At the r2SCAN+rVV10 level, Al$_2$CuNaTe$_4$ in I$\bar{4}$ shows a calculated electronic band gap of 1.68 eV.

According to HSE, Sn$_2$SrO$_3$ in Pcca has a calculated electronic band gap of 2.77 eV.

According to G0W0 with spin-orbit coupling, InCdAsS in R3m has a calculated electronic band gap of 0.91 eV.

At the r²SCAN level, Li8Mg3Zn3S10 in Pmm2 shows a calculated electronic band gap of 3.36 eV.

According to r2SCAN+rVV10, GaIn$_3$N$_4$ in Cm has a calculated electronic band gap of 0.32 eV.

At the HSE level, AgThCsPo$_3$ in Cmcm shows a calculated electronic band gap of 1.48 eV.

At the r²SCAN level, Mo$_2$Ta$_2$C$_3$ in C2/m shows a calculated electronic band gap of 0.00 eV.

According to r²SCAN, lithium rhenate(VII) (LiReO$_4$) in Cmcm has a calculated electronic band gap of 4.46 eV.

At the G0W0 with spin-orbit coupling level, Na2HfTe3 in C2/m shows a calculated electronic band gap of 1.67 eV.

At the HSE level, BiInLaN in R3m shows a calculated electronic band gap of 0.92 eV.

At the HSE level, W4SbAs2Se8 in P-1 shows a calculated electronic band gap of 1.16 eV.

According to HSE, ZnCu$_2$GeO$_4$ in C2/m has a calculated electronic band gap of 1.99 eV.

According to HSE, magnesium thioaluminate (MgAl$_2$S$_4$) in P$\bar{3}$m1 has a calculated electronic band gap of 2.99 eV. When MgAl2S4 (Pnma) is measured, the optical gap is 4.33 eV (at 13 K, by optical absorption, on a single crystal).

According to r²SCAN, Bi$_6$Rh$_2$Ni in Pnnm has a calculated electronic band gap of 0.00 eV.

According to G0W0 with spin-orbit coupling, MgAg$_2$SiTe$_4$ in I$\bar{4}$2m has a calculated electronic band gap of 1.45 eV.

At the HSE level, In$_5$AgRh$_4$ in P4/m shows a calculated electronic band gap of 0.00 eV.

According to HSE, RbSr2GdSn12O16 in P3 has a calculated electronic band gap of 2.42 eV.

At the r²SCAN level, magnesium selenite (MgSeO$_3$) in Pnma shows a calculated electronic band gap of 4.66 eV.

At the r2SCAN+rVV10 level, alpha-Al$_2$BaGe$_2$ shows a calculated electronic band gap of 0.00 eV.

According to DD-r2SCANH, gamma-calcium orthosilicate has a calculated electronic band gap of 7.88 eV.

At the r2SCANh level, Ga$_3$BO$_6$ in Pnma shows a calculated electronic band gap of 4.78 eV.

At the r²SCAN level, Li6BaCa3P2N8 in P21/c shows a calculated electronic band gap of 1.85 eV.

According to GW (G0W0@r2SCAN), Zn$_3$Mg$_{12}$GeSe$_{16}$ in I$\bar{4}$3m (start: r²SCAN) has a calculated electronic band gap of 2.89 eV.

At the r2SCAN+rVV10 level, MoAs$_2$Te$_2$ in P3m1 shows a calculated electronic band gap of 0.65 eV.

According to r2SCAN+rVV10, SnGe$_8$ in P$\bar{3}$ has a calculated electronic band gap of 0.07 eV.

According to HSE, Au$_{14}$GdNaSe$_{16}$ in C2/m has a calculated electronic band gap of 0.41 eV.

At the HSE level, TaAlCl$_8$ in C2/m shows a calculated electronic band gap of 3.89 eV.

At the HSE level, GaIn$_3$Na$_4$Ge$_4$Se$_{16}$ in P$\bar{4}$ shows a calculated electronic band gap of 2.79 eV.

According to r²SCAN, AgSrAsS$_3$ in Pmn2$_1$ has a calculated electronic band gap of 1.86 eV.

At the HSE level, Cd14GeTe16 in I-42m shows a calculated electronic band gap of 1.53 eV.

According to HSE, Mn$_4$Sr$_3$Tl$_2$O$_{12}$ in C2/m has a calculated electronic band gap of 2.60 eV.

At the G0W0 with spin-orbit coupling level, AlKTe$_2$ in I$\bar{4}$2d shows a calculated electronic band gap of 3.47 eV.